Simulation summary

Lu2IrCoC2 [Pmmm] | PBE | density of states within about 0.2 eV of the Fermi level 0.502 states/eV per atom
HfGa8 [I4/mmm] | AM05 (remark: doubtful: it includes the strain energy of another functional's geometry) | formation energy -0.07 eV/atom
PbSrTi2O6 [P4mm], -1.5% uniaxial strain along [110] | PBE | volume 12.7 Å³/atom
Ta3Mo3Ga2C4 [P3m1], keeping the Ta3Mo3Al2C4 lattice | PBE | density of states within about 0.4 eV of the Fermi level 0.429 states/eV per atom
Mo2TiN3 [P2/m], keeping the Zr2TiN3 lattice | rSCAN | density of states within about 0.4 eV of the Fermi level 0.739 states/eV per atom
Na2SnMoO6 [R-3] | PBE | hole mass (harmonic mean over directions) 3.411 m_e
B2 LiMg, 6 GPa | revPBE | volume 17.5 Å³/atom
Mo2SSe2Te [Pm] | r²SCAN (remark: doubtful: it includes the strain energy of another functional's geometry) | formation energy -0.68 eV/atom
Ni5Hg2GaC2 [P4/mbm] | PBE | largest spin moment on one atom 0.000 μB
In4Se3S [P3m1] | rVV10 (remark: doubtful: it includes the strain energy of another functional's geometry) | formation energy -0.50 eV/atom
CaZnO2 [P-4m2] | PBE | formation energy -2.17 eV/atom
rock-salt CdTe [Fm-3m] | PBEsol | volume 27.3 Å³/atom; vs observed: CdTe (F-43m): volume 34.01 Å³/atom (diffraction)
Zn6SSe4Te [P3m1] | HSE03 | computed smallest direct gap 1.130 eV
B4NPAs2 [R3m] | r²SCAN | volume 11.3 Å³/atom
LaY [P-6m2], 2 GPa | PET-MAD-S 1.6 (machine-learned potential) | volume 33.4 Å³/atom
Pb5SnS4Se2 [C2/m], +1.5% axial strain in the [010] direction | r²SCAN | hole mass (harmonic mean over directions) 0.145 m_e
AlB3N3As [P3m1], at 1 GPa | r2SCAN+D3(BJ) | volume 10.8 Å³/atom
Ga4TeSe2S [P3m1], P3m1 chemical order, 0% hetero-pairs | PBE+D3(BJ) | energy relative to the P3m1 order with 25% unlike pairs -0.285 meV/atom
ZnAl [R-3m], on the lattice of CdAl | PBE | mean distance to the nearest neighbour 2.943 Å | mean distance from the Zn site to its 12 nearest neighbours 3.060 Å
HfPtS4 [P2/m], under biaxial strain of +1.5% in the (100) plane, other dimensions fixed | PBE+D3(BJ) | mean electron effective mass 0.44 m_e
Nb2CrN3 [P-6m2], 4 GPa | LDA (remark: doubtful) | lattice constant a 2.845 Å | lattice constant c 8.164 Å | density 8.119 g/cm³ | mean distance to the nearest neighbour 2.114 Å | mean distance from the Cr site to its 6 nearest neighbours 2.058 Å
Ga3AlAs4 [P3m1] | PBE+D3(BJ) | volume 23.1 Å³/atom
Bi2SbS3 [P-3m1], 1 GPa | PBE (remark: doubtful) | density of states at the Fermi level 0.507 states/eV per atom
SnGe3 [R3m], -0.5% (0001) biaxial strain | PBEsol | lattice constant a 4.149 Å | lattice constant c 20.54 Å | density 5.476 g/cm³ | mean distance to the nearest neighbour 2.502 Å | shortest distance from Ge to its first shell of neighbours 2.453 Å | longest distance from Ge to its first shell of neighbours 2.646 Å